Q: What does mBEEF give for Ca2HgO3 in P-3m1?
A: The m_e* is 0.44 mₑ.

Task: estimate the PBEsol+D3(BJ) result for Cu2ZnSnS4 in Ama2.
Answer: mean atomic volume 19.0 Å^3/atom
Experiment gives Cu2ZnSnS4 (I-4) a volume of 20.02 Å³/atom (293 K, diffraction).

Task: estimate the PBEsol result for ZnMn2TiO6 in R3 (+0.75% biaxial strain parallel to (0001)).
Answer: hole effective mass (harmonic mean over directions) 1.302 mₑ, highest spin magnetic moment among all atomic sites 3.788 μ_B, total energy per atom referenced to zero strain 1.191 meV/atom and direction-averaged in-plane stress σ_ip (positive for tension) 2.542 GPa

Task: estimate the PBEsol result for HfZn3AlGa2 in C2/c.
Answer: formation enthalpy -0.18 eV/atom

Q: What does r2SCAN give for La6GdSe8 in Fm-3m (-1.2% biaxial strain parallel to (001)) (remark: doubtful)?
A: The degree of spin polarisation around E_F is -5.82 %.

Q: What does MACE-MPA-0 (machine-learned potential) give for Fe2PtPd4Ni5 in Pm (+2.25% biaxial strain in (001), no Poisson relaxation)?
A: The total energy per atom referenced to zero strain is 16.31 meV/atom and the direction-averaged in-plane stress σ_ip (positive for tension) is 8.267 GPa.

Task: estimate the HSE06+BSE result for BaB2F8 in P-3m1.
Answer: binding energy of the lowest Q = 0 exciton 1.720 eV, E_opt (first bright exciton) 8.553 eV and index of refraction n at a wavelength of 589 nm accounting for electron-hole attraction 1.435

Q: What does r2SCAN give for Ni3Au2Zn3 in P-4m2 (-1.5% uniaxial deformation along [001])?
A: The mean ε_trans is 0.603 %.

Task: estimate the LDA result for GeGa4STe6 in P-3m1 (keeping the GeIn4STe6 lattice).
Answer: theoretical energy band gap 0.00 eV

Task: estimate the LDA result for MgAgCl3 in P21/m (remark: doubtful: it includes the strain energy of another functional's geometry).
Answer: ΔE (vs. R-3 phase) 12.29 meV/atom

Task: estimate the r²SCAN+rVV10 result for YTaO4 in Cmc21 (remark: doubtful: it includes the strain energy of another functional's geometry).
Answer: formation enthalpy -3.56 eV/atom
Measurements on YTaO4 (M' monoclinic, P2/c) find a formation enthalpy of -2067 kJ/mol (powder, 298 K, oxide melt solution calorimetry with literature oxide enthalpies).

Task: estimate the r²SCAN+rVV10 result for PdGa2F8 in C2/m.
Answer: lattice parameter along the a axis 11.20 Å, cell length b 5.163 Å, lattice parameter c 4.734 Å, D_calc 5.234 g/cm³, mean NN distance 1.873 Å and lattice angle β of the conventional cell 112.7 degrees